Computed values

Within SevenNet-l3i5+D3(BJ) (machine-learned potential), NaLiBi2O6 (R32) is found to have a volume of 13.0 Å³/atom.

When ZrO2 (P42/nmc) is measured, the volume is 11.13 Å³/atom (diffraction). Within MACE-MPA-0+D3(BJ) (machine-learned potential), tetragonal ZrO2 is found to have a volume of 11.5 Å³/atom.

Within PBE+D3(BJ), BiSbSeTe2 (R3m) is found to have a volume of 30.5 Å³/atom.

Within DFT-PBEsol, Fe2CoNi (Pmma) is found to have a volume of 10.7 Å³/atom.